We ran DFT-HSE06 on NaMgAs in P-6m2 and found that its calculated minimum direct band gap is 1.141 eV.
When BeZnSTe in R3m, #160 (+1.6% uniaxial strain along [0001], other dimensions held) is calculated with DD-RSH-CAM, the calculated minimum direct band gap is 1.810 eV.
When CdInAlSe3Te in P1 (+1.2% uniaxial strain along [100]) is calculated with HISS, the calculated minimum direct band gap is 2.469 eV.
When RbIn4I5 in I4/m, #87 (+2.25% biaxial strain in the (001) plane) is calculated with DFT-PBEsol, the calculated minimum direct band gap is 1.580 eV.
When Ga3AlPAs3 in Pmm2 is calculated with vdW-DF3-opt1, the calculated minimum direct band gap is 0.834 eV.
When SrPbF4 in R-3m, #166 (on the lattice of SrCaF4) is calculated with DFT-PBEsol, the calculated minimum direct band gap is 4.826 eV.
When chalcopyrite ZnSnN2 (+2% uniaxial strain along [001]) is calculated with B1WC, the calculated minimum direct band gap is 1.006 eV.
We ran GW (G₀W₀@r2SCAN) on Sr2Sb2O2S3 in C2/m, #12 (-2.4% biaxial strain in the (001) plane) and found that its calculated minimum direct band gap is 2.191 eV. In the lab, unstrained Sr2Sb2O2S3 (P21/c) shows a band gap of 2.44 eV (powder, diffuse reflectance).
We ran MGGAC on CaCdSe2 in R-3m, #166 and found that its calculated minimum direct band gap is 3.170 eV.
We ran DFT-HSE06 on ScGaWO6 in P-31c, #163 and found that its calculated minimum direct band gap is 4.109 eV.
When 3R-WS2 in R3m, #160 (+2.4% uniaxial strain along [1-100]) is calculated with r2SCAN+D3(BJ), the calculated minimum direct band gap is 1.823 eV. Measurements on unstrained WS2 (3R, R3m) find a smallest direct gap of 2.06 eV (77 K, A exciton transition energy, exciton binding not added).
When Ge2ZrTiO8 in Cmm2 (on the lattice of Hf2ZrTiO8) is calculated with DFT-r2SCAN, the calculated minimum direct band gap is 1.934 eV.
We ran r2SCAN0 on Cs4OI2 in I4/mmm, #139 and found that its calculated minimum direct band gap is 2.918 eV.
We ran vdW-DF-cx on In3GaSe2S2 in R3m (at 3 GPa) and found that its calculated minimum direct band gap is 0.638 eV.
We ran DD-RSH-CAM on Rb2BaCd2O4 in C2/m, #12 (on the lattice of Cs2BaCd2O4) and found that its calculated minimum direct band gap is 4.150 eV.
We ran DFT-HSE06 on ilmenite-type ZnTiO3 in R-3 and found that its calculated minimum direct band gap is 4.799 eV. In the lab, ZnTiO3 (R-3) shows a band gap of 3.1 eV.
When ordered Cs0.5Rb0.5VN2 in F-43m, #216 (+2% uniaxial strain along [110]) is calculated with DFT-HSE06, the calculated minimum direct band gap is 1.255 eV, the strain energy is 2.889 meV per atom and the uniaxial tensile stress (negative in compression) is 2.674 GPa.
When MgZrIrIn in F-43m (+3% biaxial strain in the (001) plane) is calculated with r2SCANh, the calculated minimum direct band gap is 1.977 eV, the strain energy is 12.59 meV per atom and the mean in-plane normal stress in the tension-positive convention is 3.963 GPa.
When Zn3Al2O6 in R3m, #160 is calculated with RS-DDH, the calculated minimum direct band gap is 4.460 eV.
We ran DFT-HSE06 on SrMgO2 in P4/nmm, #129 and found that its calculated minimum direct band gap is 4.965 eV.
We ran GLLB-SC on ordered In0.5Al0.5As0.5Sb0.5 in Pmm2, #25 and found that its calculated minimum direct band gap is 0.645 eV.
When ordered In0.125Ga0.5Al0.375Sb in R3m, #160 is calculated with DFT-HSE06, the calculated minimum direct band gap is 0.761 eV and the mh* (harmonic average over directions) is 0.169 m_0.
We ran HISS on Sr2ZnO2ClBr in I4mm, #107 and found that its calculated minimum direct band gap is 5.529 eV.
When LiScC in F-43m, #216 (+1% uniaxial strain along [111]) is calculated with DFT-HSE06, the calculated minimum direct band gap is 1.700 eV.